Calculated properties

r2SCAN+rVV10 run on tetragonal ordered MgTe0.5Se0.5 in P-4m2, tetragonal finished: elastic shear modulus = 15 GPa, elastic modulus (E) = 40 GPa
r2SCAN+rVV10 run on CsTaO3 in P21/c finished: bulk modulus B0 = 48 GPa
DFT (r2SCAN) run on beta-tin Ge finished: formation enthalpy = 0.36 eV per atom
DFT (r2SCAN) run on tetragonal KTa8C8(001) slab in I4/mmm, tetragonal finished: surface energy = 0.59 J/m²
r2SCAN+rVV10 run on orthorhombic Ba3Al2As4 in Pnma, orthorhombic finished: magnetic moment = 0.00 Bohr magnetons per atom
r2SCAN+rVV10 run on tetragonal Zr2Te in P4/nmm, tetragonal finished: volume per atom = 24.5 Å³/atom
DFT (r2SCAN) run on orthorhombic CsNi20N4 in Cmmm, orthorhombic finished: formation enthalpy = 0.07 eV per atom
DFT (LDA) run on orthorhombic WP finished: formation enthalpy = -0.49 eV per atom
r2SCAN+D4 run on 1T-NbTe2 in P-3m1 finished: volume per atom = 27.6 Å³/atom [experiment: NbTe2 (C2/m): volume = 26.20 Å³/atom (diffraction)]
DFT (r2SCAN) run on zircon-type YAsO4 finished: volume per atom = 13.1 Å³/atom [experiment: volume = 12.40 Å³/atom (diffraction)]
r2SCANh run on BiCu16Zn7GaGe7S32 in P1 finished: formation enthalpy = -0.58 eV per atom
r2SCAN+U run on orthorhombic Y2W3O12 finished: formation enthalpy = -2.79 eV per atom [experiment: formation enthalpy = -4740 kJ/mol]